Simulation summary

According to LAK, defect chalcopyrite HgIn₂Te₄ [I-4] has a unit cell dimension a of 6.495 Å and a cell length c of 12.839 Å. Experimentally, it has a = 6.186, c = 12.37 Å (defect chalcopyrite, 298 K, structure assignment uncertain).
According to AM05, Ba₂GaSe₄ (barium gallium selenide) [P2₁/c] has a unit cell dimension a of 13.192 Å, a b of 6.440 Å, a cell length c of 20.627 Å and an angle β between lattice vectors a and c of 104.14 °. When it is measured, a = 13.239, b = 6.431, c = 20.643 Å (single crystal, single-crystal X-ray diffraction, on the paper's own axes).
According to hybrid DFT (HSE06), delafossite CuAlO₂ [R-3m] has a unit cell dimension a of 2.855 Å and a cell length c of 16.933 Å. Experiment gives it a = 2.854, c = 16.926 Å (delafossite, single crystal, hexagonal setting, single-crystal X-ray diffraction).
According to r2SCAN+D3, zinc-blende SiC has a unit cell dimension a of 4.342 Å. When it is measured, a = 4.36 Å (3C, 300 K).
At the DFT (PBE) level, 1T-TiS₂ shows a unit cell dimension a of 3.416 Å and a cell length c of 6.556 Å. When it is measured, a = 3.408, c = 5.699 Å (hexagonal layered, powder).
At the B3LYP level, EuZnGeS₄ [Fddd] shows a unit cell dimension a of 12.463 Å, a b of 21.095 Å and a cell length c of 21.273 Å. When it is measured, a = 12.234, b = 20.398, c = 20.682 Å (296 K, diffraction, on the paper's own axes).
According to OFR2, Ti₂GeC MAX phase has a unit cell dimension a of 3.076 Å and a cell length c of 12.837 Å. Measurements on Ti2GeC (P63/mmc) find a = 3.079, c = 12.93 Å (H-phase, X-ray diffraction).
At the hybrid DFT (HSE06) level, B2 ZrRu shows a unit cell dimension a of 3.249 Å. When it is measured, a = 3.253 Å (diffraction).
According to DFT (r2SCAN), brucite (Mg(OH)₂) has a unit cell dimension a of 3.149 Å and a cell length c of 4.678 Å. Measurements on Mg(OH)2 (P-3m1) find a = 3.147, c = 4.769 Å (brucite).
At the DFT (PBE) level, orthorhombic Al₂W₃O₁₂ shows a unit cell dimension a of 12.839 Å, a b of 9.177 Å and a cell length c of 9.262 Å.
At the AM05 level, diamond cubic Si shows a unit cell dimension a of 5.439 Å. Experimentally, it has a = 5.431 Å (298 K, diffraction).
According to RPBE, BaYb2CuO5 [Pnma] has a unit cell dimension a of 12.273 Å, a b of 5.692 Å and a cell length c of 7.387 Å. Measurements on it find a = 12.065, b = 5.615, c = 7.057 Å (diffraction, on the paper's own axes).
At the vdW-DF2 level, Cd4P2I3 [Pbca] shows a unit cell dimension a of 13.238 Å, a b of 13.460 Å and a cell length c of 13.293 Å. Experiment gives it a = 12.654, b = 12.89, c = 12.725 Å (diffraction, on the paper's own axes).
At the vdW-DF2 level, PrH2 [Fm-3m] shows a unit cell dimension a of 5.664 Å. In the lab, it shows a = 5.515 Å.
According to OFR2, Fe2P [P-62m] has a unit cell dimension a of 5.762 Å and a cell length c of 3.394 Å. Measurements on it find a = 5.864, c = 3.46 Å (C22 type, X-ray diffraction).
At the revTPSS level, K₂CuNbS₄ (potassium copper niobium sulfide) [Fddd] shows a unit cell dimension a of 5.513 Å, a b of 13.273 Å and a cell length c of 23.467 Å. As measured, it has a = 5.585, b = 13.132, c = 23.126 Å (diffraction, on the paper's own axes).
At the hybrid DFT (HSE06) level, La2ZrS5 [Pnma] shows a unit cell dimension a of 11.562 Å, a b of 8.178 Å and a cell length c of 7.417 Å. As measured, it has a = 11.478, b = 8.201, c = 7.38 Å (100 K, diffraction, on the paper's own axes).
At the rVV10 level, Ba(IO3)2·H2O [C2/c] shows a unit cell dimension a of 13.238 Å, a b of 7.991 Å, a cell length c of 9.045 Å and an angle β between lattice vectors a and c of 131.11 °. Measurements on it find b = 7.981 Å (single crystal, 295 K, single-crystal X-ray diffraction, on the paper's own axes).
At the DFT (PBEsol) level, defect chalcopyrite HgGa₂S₄ shows a unit cell dimension a of 5.512 Å and a cell length c of 10.238 Å. Experimentally, it has a = 5.511, c = 10.239 Å.
At the SCAN level, Mg₃Al₂Si₃O₁₂ garnet shows a unit cell dimension a of 11.415 Å. Experimentally, Mg3Al2Si3O12 (Ia-3d) has a = 11.454 Å (pyrope (garnet), 296 K, X-ray diffraction).
According to BLYP, V4O7 [P-1] has a unit cell dimension a of 5.608 Å, a b of 6.883 Å, a cell length c of 7.111 Å, an α of 64.30 °, an angle β between lattice vectors a and c of 70.55 ° and a lattice angle γ of 75.11 °. In the lab, it shows a = 5.504 Å (four-circle X-ray diffraction, on the paper's own axes).
At the hybrid DFT (HSE06) level, Y₂Mo₄O₁₅ (yttrium molybdenum oxide) [P2₁/c] shows a unit cell dimension a of 6.928 Å, a b of 9.573 Å, a cell length c of 10.636 Å and an angle β between lattice vectors a and c of 104.84 °. When it is measured, a = 6.811, b = 9.583, c = 10.512 Å (monoclinic, single crystal, 293 K, single-crystal X-ray diffraction, on the paper's own axes).
At the rev-vdW-DF2 level, Fe2TiO4 [Imma] shows a unit cell dimension a of 5.821 Å, a b of 5.994 Å and a cell length c of 8.501 Å.
According to r2SCANh, PbVO₃Cl [Pnma] has a unit cell dimension a of 10.199 Å, a b of 5.258 Å and a cell length c of 7.203 Å. In experiments on it, a = 10.022, b = 5.288, c = 7.171 Å (single crystal, 153 K, single-crystal X-ray diffraction, on the paper's own axes).